When Ge<sub>2</sub>BiSb<sub>3</sub>Te<sub>8</sub> (Cm, No. 8) (under 3 GPa pressure) is calculated with DFT (LDA), the volume is 28 Å³/atom.
When an atomically thin sheet of InTe is calculated with DFT-r2SCAN, the electron affinity is 3.9 eV.
When Pb2LaNbO6 (Fm-3m) is calculated with DFT-PBEsol, the hole mass (harmonic mean over directions) is 0.554 m_e.
When MgZnSe<sub>2</sub> (R-3m, No. 166) is calculated with HSE06@PBE, the calculated smallest direct gap is 1.455 eV.
We ran DFT-r2SCAN on PbSn4S5 (I4/mmm) (+0.75% biaxial strain in the (001) plane) and found that its energy relative to the unstrained cell is 1.313 meV/atom and its mean in-plane stress, positive in tension is 1.139 GPa.
When Sr4BiNbO8 (C2/m) is calculated with DFT-PBE, the hole mass (harmonic mean over directions) is 0.305 m_e.
When GaAs (at the lattice parameters of GaP) is calculated with DFT-PBEsol, the hole mass (harmonic mean over directions) is 0.125 m_e. When unstrained GaAs (F-43m) is measured, the hole mass is 0.45 m_e (300 K).
When SnHgS<sub>2</sub> (R3m, No. 160) (at the lattice parameters of PbHgS<sub>2</sub>) is calculated with DFT-PBE, the calculated smallest direct gap is 0.903 eV.
We ran HSE06@PBE on RbPF<sub>6</sub> (R-3, No. 148) and found that its calculated band gap is 10.0 eV.
When MgCd<sub>2</sub>Zn<sub>3</sub>O<sub>6</sub> (C222, No. 21) (ε<sub>biax</sub> = +0.5% in the (010) plane) is calculated with DFT-PBE, the electron effective mass is 0.12 m_e.
We ran Stillinger-Weber (force field) on Hg2SeTe (P-4m2) (on the lattice of Cd2SeTe) and found that its lowest optical phonon at the zone centre (negative if imaginary) is 58.24 cm⁻¹.
When Ca<sub>3</sub>Ag<sub>3</sub>PAs<sub>2</sub> (P-6, No. 174) (ε<sub>biax</sub> = +2.4% in the (0001) plane) is calculated with DFT-PBEsol, the energy relative to the unstrained cell is 8.998 meV/atom and the mean in-plane stress, positive in tension is 2.895 GPa.
When Ca<sub>2</sub>HfZrS<sub>6</sub> (R3, No. 146) is calculated with GW (G₀W₀@PBE), the calculated smallest direct gap is 2.662 eV.
When Si<sub>4</sub>GeC<sub>2</sub>Sn (Pm, No. 6) is calculated with optB88-vdW, the volume is 17 Å³/atom.
When W<sub>3</sub>MoS<sub>4</sub>Se<sub>4</sub> (Cm, No. 8) (ε<sub>biax</sub> = +1.6% in the (100) plane) is calculated with PBE+D3(BJ), the hole mass (harmonic mean over directions) is 0.710 m_e, the energy relative to the unstrained cell is 7.260 meV/atom and the mean in-plane stress, positive in tension is 3.912 GPa.
When B<sub>2</sub>NAs (P3m1, No. 156) is calculated with PET-OMat-S (machine-learned potential), the lowest optical phonon at the zone centre (negative if imaginary) is 179.9 cm⁻¹.
When V<sub>3</sub>TaNb<sub>2</sub>C<sub>6</sub> (P-6, No. 174) ([11-20]–[1-100] shear strain: +3.6%) is calculated with DFT-PBEsol, the density of states within about 0.4 eV of the Fermi level is 0.531 states/eV per atom, the energy relative to the unstrained cell is 2.778 meV/atom and the shear stress is 2.276 GPa.
We ran PET-OMat-S+D3(BJ) (machine-learned potential) on wurtzite BP (remark: without LO-TO splitting) and found that its highest zone-center phonon is 819 cm-1. Measurements on BP (zinc blende, F-43m) find a highest zone-centre phonon of 794 cm⁻¹ (300 K, Raman scattering).
We ran DFT-PBE on Mg<sub>5</sub>S<sub>3</sub>Se<sub>2</sub> (R3m, No. 160) and found that its formation energy is -1.3 eV/atom.
We ran optB88-vdW on TlTi<sub>5</sub>S<sub>8</sub> (C2/m, No. 12) (+2.4% (001) biaxial strain, out-of-plane dimension fixed) and found that its density of states within about 0.4 eV of the Fermi level is 0.703 states/eV per atom.
When AlSb (F-43m) (-3% uniaxial strain along [111]) is calculated with DFT-PBE (remark: doubtful), the mean electronic relative permittivity is 12.04. When unstrained AlSb (zincblende, F-43m) is measured, the electronic permittivity is 10.24 (from refractive index).
We ran PBEsol0 on Pb2ZrTiO6 (Pmm2) and found that its calculated band gap is 4.4 eV.
When BaCaZr<sub>2</sub>O<sub>6</sub> (I-42m, No. 121) is calculated with DFT-r2SCAN, the volume is 14 Å³/atom.
We ran DFT-PBEsol on Ni<sub>6</sub>GaAl (P4/mmm, No. 123) (under 1.5 GPa pressure) and found that its spin polarisation near the Fermi level is -39.21 % and its largest spin moment on one atom is 0.245 μB.